Computed values

MnBiS2Br (space group C2/m), Cd substituting for Mn (next to 4 Br and 2 S), 1 in 6 | DFT (PBEsol) (remark: not the ground state) | computed widest gap near the Fermi level 0.380 eV | computed gap between filled and empty levels 0.380 eV
BaCrO4 (space group I4_1/amd, no. 141) | AM05 | volume 17.7 Å³ per atom [measured: BaCrO4 (Pnma): volume 15.38 Å³/atom (diffraction)]
CsTe2O6 (space group Fd-3m), neutral N interstitial, 36-atom cell | DFT (r2SCAN) | density of states within about 0.4 eV of the Fermi level 0.074 states/eV per atom
Ca4AuAg2 (space group R-3m, no. 166), neutral vacancy on the calcium sublattice (V_{Ca}) (5-fold site), 28-atom cell, from the pure elements | DFT (r2SCAN) | formation energy 1.29 eV
Ti5Mo2C7 (space group R-3m, no. 166) | hybrid DFT (HSE06) | formation energy -0.72 eV per atom
In8P4As3Sb (space group P3m1, no. 156), neutral indium-on-phosphorus antisite defect (In_{P}) (site 4 of 4), 48-atom cell, from the pure elements | PET-OMat-S (machine-learned potential) | formation energy 1.83 eV
Ti8Co6PdPt (space group P2/m, no. 10) | EAM (force field) | highest zone-centre vibration of the computed cell 292.5 cm⁻¹ | energy of mixing from Ti4Co3Pt and Ti4Co3Pd in the R-3m structure 0.866 meV/atom
GaAlPAs (space group P3m1, no. 156), substitutional silicon on the phosphorus site (Si_{P}), 1 in 9 | DFT (r2SCAN) | lattice constant a 3.934 Å | lattice constant c 6.481 Å | mean distance from the doped site to its 4 nearest neighbours 2.399 Å | change in volume per atom 0.650 %